Experiment gives GdPt2 (Fd-3m) a = 7.577 Å (C15 Cu2Mg type). According to RPBE, C15 GdPt2 has a cell length a of 7.782 Å. According to PBE0, Heusler Ru2HfSn (Fm-3m, cubic) has a cell length a of 6.386 Å. As measured, ZrGeTe4 (Cmc21) has a = 3.986, b = 15.95, c = 11.021 Å (orthorhombic layered, single crystal XRD, on the paper's own axes). According to OFR2, ZrGeTe4 (Cmc21) has a cell length a of 3.984 Å, a length of lattice vector b of 16.182 Å and a lattice parameter c of 10.987 Å. When NaF (Fm-3m) is measured, the band gap is 11.5 eV (approximate). According to vdW-DF2, B1 NaF has a calculated minimum direct band gap of 6.06 eV. When RbOs2O6 (Fd-3m) is measured, a = 10.12 Å (beta-pyrochlore). At the vdW-DF2 level, RbOs2O6 (Fd-3m) shows a cell length a of 10.363 Å. When Dy4 Ga1 S9 Sb1 (Aea2) is measured, the band gap is 2.58 eV (orthorhombic). At the PBE0 level, Dy4 Ga1 S9 Sb1 (Aea2, orthorhombic) (at the r2SCAN geometry) (remark: 4f levels left out) shows a calculated E_gap of 3.8 eV. As measured, Fe1 Na1 O2 (Pna21) has a = 5.672, b = 7.136, c = 5.377 Å (diffraction, on the paper's own axes). At the optB86b-vdW level, Fe1 Na1 O2 (Pna21, orthorhombic) shows a cell length a of 5.664 Å, a length of lattice vector b of 7.037 Å and a lattice parameter c of 5.401 Å. Measurements on FeBO3 (R-3c) find an ordered moment of 4.7 μB (for Fe, 77 K). According to r²SCAN+rVV10, calcite-type FeBO3 has a site-resolved spin magnetic moment of Fe of 3.93 Bohr magnetons.